Calculated properties

GGA-PBEsol predicts that PbCs₂O₂ (P1̄) (remark: doubtful) has a hole mass (harmonic mean over directions) of 2.184 m_e.
GGA-PBEsol gives CdK₂SiTe₄ (I4̄2m) ((110)-plane biaxial strain: +2%) an energy relative to the unstrained cell of 3.370 meV/atom and a mean in-plane stress, positive in tension of 0.819 GPa.
r²SCAN gives simple cubic phosphorus a density of states within about 0.2 eV of the Fermi level of 0.290 states/eV per atom and a mean Fermi velocity of 16.57 10⁵ m/s.
HSE gives SnMg₂Se₄ (Fd3̄m) ((001)-plane biaxial strain: +1.6%) a calculated smallest direct gap of 0.467 eV, an energy relative to the unstrained cell of 2.764 meV/atom and a mean in-plane stress, positive in tension of 1.137 GPa.
GGA-PBEsol predicts that Rb4AgI5 (Immm) (on the lattice of Rb4KI5) has a mean distance to the nearest neighbour of 3.489 Å and a mean distance from the Ag site to its 6 nearest neighbours of 3.349 Å.
HSE gives AuK₄RbAs₂ (R3̄m) an energy of formation of -0.5 eV per atom.
PBE0 gives NaBiTi2O6 (Cmm2) (on the lattice of NaBiSn2O6) a calculated band gap of 4.4 eV. Experimentally, unstrained NaBiTi2O6 (alloy, R3c) has a band gap of 3.26 eV (diffuse reflectance).
vdW-DF-C09 gives CaLaAlS4 (P21/m) (remark: doubtful: it includes the strain energy of another functional's geometry) an energy of formation of -2.0 eV per atom.
GGA-PBEsol predicts that In2Se3S2 (Cm) has a lowest optical phonon at the zone centre (negative if imaginary) of 50.74 cm⁻¹, a mean electronic relative permittivity of 9.918 and a long-wavelength refractive index (mean over directions) of 3.149.
HSE12 predicts that CTe₂ (carbon ditelluride) (P4₂/mnm) (remark: doubtful) has a mean electron mass of 0.72 electron masses.
BEEF-vdW predicts that Pb₂P₃O₁₀ (Cm) has a density of states within about 0.4 eV of the Fermi level of 0.329 states/eV per atom.
r2SCAN+D3(BJ) predicts that Ne (neon) (Fm3̄m) has a calculated band gap of 13.2 eV. In the lab, Ne (Fm-3m) shows a band gap of 21.58 eV (at an unstated temperature, by optical transmission, on a film).
r2SCAN+rVV10 predicts that OsS₂Br₁₂ (C2/m) (remark: doubtful: it includes the strain energy of another functional's geometry) has an energy of formation of -0.3 eV per atom.
MACE-MPA-0 (machine-learned potential) gives RhNaSe₂ (R3̄m) an energy of formation of -0.7 eV per atom.
DD-PBE0 predicts that C₅H₄O₃ (P2₁/c) (P = 2 GPa) has a calculated smallest direct gap of 6.139 eV.
rVV10 predicts that C₄HN₅ (P2₁/c) ((010)-plane biaxial strain: +1.6%) has an energy relative to the unstrained cell of 0.748 meV/atom and a mean in-plane stress, positive in tension of 0.588 GPa.